First-principles data

VZrPbSrO₆ (space group #216) was studied in PET-OMat-S (machine-learned potential) (remark: without LO-TO splitting), where its top zone-centre optical mode equals 801 cm⁻¹.

Within PBEsol, Hg2InAlCl4 (space group Cm) (remark: without LO-TO splitting) is found to have a top zone-centre optical mode of 489 cm⁻¹.

Within PET-OMAD-S (machine-learned potential), Hg2Zn2SSe3 (space group R3m) (remark: without LO-TO splitting) is found to have a top zone-centre optical mode of 275 cm⁻¹.

Within PET-OMat-S (machine-learned potential), Al4Se3S2 (space group C2/m) (remark: without LO-TO splitting) is found to have a top zone-centre optical mode of 359 cm⁻¹.

Ni₂Pt₂GeSi (space group #99) was studied in PBEsol (remark: without LO-TO splitting), where its top zone-centre optical mode equals 434 cm⁻¹.

InScLu₂N (space group #123) was studied in PBEsol (remark: without LO-TO splitting), where its top zone-centre optical mode equals 462 cm⁻¹.

IrKTe₂ (space group #164) was studied in Hartree-Fock+SOC (remark: without LO-TO splitting), where its top zone-centre optical mode equals 186 cm⁻¹.

Within PBEsol, AuYTe₂ (space group #164) (remark: without LO-TO splitting) is found to have a top zone-centre optical mode of 165 cm⁻¹.

CdZnNi₈Mg₆ (space group #65) was studied in MACE-MPA-0 (machine-learned potential) (remark: doubtful: it relaxed to a cell whose proportions differ from the given one's by over 8%; without LO-TO splitting), where its top zone-centre optical mode equals 303 cm⁻¹.

Within PET-OMAD-S (machine-learned potential), Mo2GaC (space group R3m) (remark: without LO-TO splitting) is found to have a top zone-centre optical mode of 651 cm⁻¹.

Ni₃Pt₃Mn₂ (space group #8) was studied in PET-OMat-S (machine-learned potential) (remark: not the ground state; without LO-TO splitting), where its top zone-centre optical mode equals 304 cm⁻¹.

Within MACE-MPA-0 (machine-learned potential), Cd₈S₅SeTe₂ (space group #10) (remark: without LO-TO splitting) is found to have a top zone-centre optical mode of 215 cm⁻¹.

Within r2SCAN, B2 AlIr (P = 8 GPa) (remark: without LO-TO splitting) is found to have a top zone-centre optical mode of 317 cm⁻¹.

TiRhAgAl (space group I-4m2) was studied in HSE12s (remark: without LO-TO splitting), where its top zone-centre optical mode equals 320 cm⁻¹.

KNCO (space group #160) was studied in PET-MAD-S 1.6 (machine-learned potential) (remark: without LO-TO splitting), where its top zone-centre optical mode equals 2177 cm⁻¹.

ReRbO₄ (space group #88) ((100) biaxial strain, ε = +2%) was studied in PBEsol (remark: without LO-TO splitting), where its top zone-centre optical mode equals 978 cm⁻¹.

Hg₂SiS₄ (space group #121) was studied in PBEsol (remark: without LO-TO splitting), where its top zone-centre optical mode equals 514 cm⁻¹.

GaBa₂O₃Br (space group #129) was studied in PBEsol (remark: without LO-TO splitting), where its top zone-centre optical mode equals 588 cm⁻¹.

Within MACE-MPA-0 (machine-learned potential), Al7P4Sb3 (space group R3m) (remark: without LO-TO splitting) is found to have a top zone-centre optical mode of 425 cm⁻¹.

Within SevenNet-l3i5 (machine-learned potential), HgCd₇S₇Se (space group #160) (remark: without LO-TO splitting) is found to have a top zone-centre optical mode of 271 cm⁻¹.

ordered BiSe₀.₂S₀.₈ (space group #71) was studied in PET-OMAD-S (machine-learned potential) (remark: without LO-TO splitting), where its top zone-centre optical mode equals 214 cm⁻¹.

Within PBEsol, B₄P₃As (space group #121) (-3% uniaxial deformation along [001], cell otherwise fixed) (remark: without LO-TO splitting) is found to have a top zone-centre optical mode of 832 cm⁻¹.

Within PBEsol, TiFePt2 (space group I4/mmm) (remark: without LO-TO splitting) is found to have a top zone-centre optical mode of 254 cm⁻¹.

Rh₂V (space group #139) was studied in PBEsol (remark: without LO-TO splitting), where its top zone-centre optical mode equals 291 cm⁻¹.

Lu₂AsTe (space group #194) was studied in MACE-MPA-0 (machine-learned potential) (remark: without LO-TO splitting), where its top zone-centre optical mode equals 183 cm⁻¹.

Within HSEsol, CoZrLiSi (space group #216) (remark: without LO-TO splitting) is found to have a top zone-centre optical mode of 496 cm⁻¹.

LiSb3O4Cl2 (space group Amm2) was studied in PBEsol (remark: without LO-TO splitting), where its top zone-centre optical mode equals 560 cm⁻¹.

Al₂Cr₃TaC₂ (space group #156) was studied in PBEsol (remark: without LO-TO splitting), where its top zone-centre optical mode equals 707 cm⁻¹.

Experimentally, unstrained AlSrGeH (P3m1) has a highest zone-centre phonon of 1250 cm⁻¹ (powder, infrared and inelastic neutron scattering). AlSrGeH (space group #156) ((101̄0) biaxial strain, ε = -1%) was studied in SevenNet-0 (machine-learned potential) (remark: without LO-TO splitting), where its top zone-centre optical mode equals 1004 cm⁻¹.

Fe₄Co₄Mn (space group #139) was studied in MACE-MPA-0 (machine-learned potential) (remark: without LO-TO splitting), where its top zone-centre optical mode equals 211 cm⁻¹.

Al₂InScO₆ (space group #164) was studied in MACE-MPA-0 (machine-learned potential) (remark: without LO-TO splitting), where its top zone-centre optical mode equals 738 cm⁻¹.

As measured, unstrained As (R-3m) has a highest zone-centre phonon of 257 cm⁻¹ (A1g mode, crystalline arsenic, Raman). Within LDA, α-As ((0001) biaxial strain, ε = -2.4%) (remark: doubtful: it relaxed to a cell whose proportions differ from the given one's by over 8%; without LO-TO splitting) is found to have a top zone-centre optical mode of 239 cm⁻¹.